Calculated properties

| Compound | Space group | Case | Method | Remark | Result | experimental value |
|---|---|---|---|---|---|---|
| CrSn2(0001) surface | P6422 | 9.9 Å thick layer | DFT-LDA | - | electronic density of states near the Fermi level (within about 0.2 eV) 0.871 states/eV per atom; spin polarisation in the vicinity of the Fermi level 11.56 %; maximum local spin moment 3.181 Bohr magnetons | - |
| hexagonal GaTe | - | - | PBE+D3(BJ) | - | electronic density of states near the Fermi level (within about 0.2 eV) 0.020 states/eV per atom | - |
| Ru2N | R-3m | (11-20) surface, 5.4 Å film | DFT (PBEsol) | - | electronic density of states near the Fermi level (within about 0.2 eV) 0.782 states/eV per atom | - |
| Pd | - | - | vdW-DF-C09 | - | electronic density of states near the Fermi level (within about 0.2 eV) 2.135 states/eV per atom; average band velocity magnitude at EF 2.909 10⁵ m/s | - |
| CsZrBr3 | P63/mmc | - | DFT (PBEsol) | - | electronic density of states near the Fermi level (within about 0.2 eV) 0.506 states/eV per atom | - |
| CeNi2SiGe | I4mm | - | DFT (PBE) | doubtful | electronic density of states near the Fermi level (within about 0.2 eV) 1.497 states/eV per atom | - |
| Hf5CN4(110) surface | I4/m | 5.1 Å thick layer | DFT (PBE) | - | electronic density of states near the Fermi level (within about 0.2 eV) 0.283 states/eV per atom | - |
| Rh2Al9 | - | (001) film, ≈9 Å thick, Al → Pt substitution at the outermost Al sites | revPBE | - | electronic density of states near the Fermi level (within about 0.2 eV) 0.455 states/eV per atom | - |
| Nb2AsP | Imm2 | (010) surface, 6.9 Å film | PBE+rVV10L | - | electronic density of states near the Fermi level (within about 0.2 eV) 0.663 states/eV per atom | - |
| CaMnBi2(100) surface | P4/nmm | 4.5 Å thick layer | DFT (PBEsol) | not the ground state | electronic density of states near the Fermi level (within about 0.2 eV) 0.481 states/eV per atom; maximum local spin moment 3.573 Bohr magnetons | - |
| TaSe2 | P63/mmc | sheet, 1L | DFT-LDA | - | electronic density of states near the Fermi level (within about 0.2 eV) 0.818 states/eV per atom | - |
| GeTe | - | (100) film, about 12 Å thick, with Cd for the outermost Ge | DFT (PBEsol) | - | electronic density of states near the Fermi level (within about 0.2 eV) 0.319 states/eV per atom | - |
| AgCu2Al3(110) surface | P2/m | 9.5 Å thick layer | DFT-LDA | - | electronic density of states near the Fermi level (within about 0.2 eV) 0.252 states/eV per atom | - |
| Mn2Au5 | C2/m | - | DFT-LDA | - | electronic density of states near the Fermi level (within about 0.2 eV) 0.361 states/eV per atom; spin polarisation in the vicinity of the Fermi level -18.66 %; maximum local spin moment 3.882 Bohr magnetons | - |
| Ti2TaAl3(110) surface | Pmmm | 9.2 Å thick layer | RPBE | - | electronic density of states near the Fermi level (within about 0.2 eV) 0.918 states/eV per atom | - |
| Au | Fm-3m | - | r2SCAN meta-GGA | - | electronic density of states near the Fermi level (within about 0.2 eV) 0.265 states/eV per atom; average band velocity magnitude at EF 14.37 10⁵ m/s | - |
| millerite (NiS) | R3m | (11-20) surface, 4.7 Å film | r2SCAN meta-GGA | - | electronic density of states near the Fermi level (within about 0.2 eV) 0.653 states/eV per atom | - |
| Co | Fm-3m | - | revPBE | - | electronic density of states near the Fermi level (within about 0.2 eV) 1.113 states/eV per atom; average band velocity magnitude at EF 3.878 10⁵ m/s; spin polarisation in the vicinity of the Fermi level -73.52 %; maximum local spin moment 1.726 Bohr magnetons | Co (cubic close-packed (fcc), nanocrystalline, Fm-3m): ordered moment = 1.8 μB (film, 21.6 nm, for Co, 300 K, SQUID magnetometry) |
| RuNiAl2 | P4/mmm | (110) surface, 10.5 Å film | DFT (PBE) | - | electronic density of states near the Fermi level (within about 0.2 eV) 0.558 states/eV per atom | - |
| InAlNSb(11-20) surface | P3m1 | 5.8 Å thick layer | DFT (PBEsol) | doubtful | electronic density of states near the Fermi level (within about 0.2 eV) 0.105 states/eV per atom | - |
| Hf3C2N(001) surface | I4/mmm | 13.7 Å thick layer | DFT (PBEsol) | - | electronic density of states near the Fermi level (within about 0.2 eV) 0.164 states/eV per atom | - |
| ordered W0.2Mo0.8(010) surface | Fmmm | 4.4 Å thick layer | DFT (PBEsol) | - | electronic density of states near the Fermi level (within about 0.2 eV) 0.985 states/eV per atom | - |
| ZrN | - | (10-10) film, about 11 Å thick, with As for the outermost N | DFT (PBEsol) | - | electronic density of states near the Fermi level (within about 0.2 eV) 0.497 states/eV per atom | - |
| TiPtSi2 | - | (010) film, roughly 13 angstroms thick, using the ordered phase's crystallographic axes, outermost platinum atoms replaced by nickel | DFT-LDA | - | electronic density of states near the Fermi level (within about 0.2 eV) 0.583 states/eV per atom | - |
| BaAgNiP2 | I-4m2 | - | DFT-LDA | - | electronic density of states near the Fermi level (within about 0.2 eV) 0.625 states/eV per atom; Voigt–Reuss–Hill shear modulus 34.44 GPa; VRH Young's modulus 88.58 GPa; single-crystal elastic constant C11 151.1 GPa; single-crystal elastic constant C12 58.22 GPa; single-crystal elastic constant C13 60.47 GPa | - |
| HfTe2 | P-3m1 | sheet, 2L | rev-vdW-DF2 | - | electronic density of states near the Fermi level (within about 0.2 eV) 0.185 states/eV per atom | - |
| ordered Hf0.5Ti0.5GeSi | F222 | - | optB88-vdW | - | electronic density of states near the Fermi level (within about 0.2 eV) 0.348 states/eV per atom | - |
| MnP-type IrSi(001) surface | - | 6.3 Å thick layer | DFT (PBEsol) | - | electronic density of states near the Fermi level (within about 0.2 eV) 0.481 states/eV per atom | - |
| Ir | - | (111) film, ≈11 Å thick, Ir → Rh substitution at the outermost Ir sites | r2SCAN meta-GGA | - | electronic density of states near the Fermi level (within about 0.2 eV) 1.283 states/eV per atom | - |
| TiTaC2 | R-3m | - | DFT (PBE) | - | electronic density of states near the Fermi level (within about 0.2 eV) 0.294 states/eV per atom; average band velocity magnitude at EF 6.831 10⁵ m/s | - |
| C11b WSi2(001) surface | - | 15.7 Å thick layer | PW91 | - | electronic density of states near the Fermi level (within about 0.2 eV) 0.378 states/eV per atom | - |
| HfSnSe4 | P2/m | sheet, 2 layers | DFT-LDA | - | electronic density of states near the Fermi level (within about 0.2 eV) 0.252 states/eV per atom | - |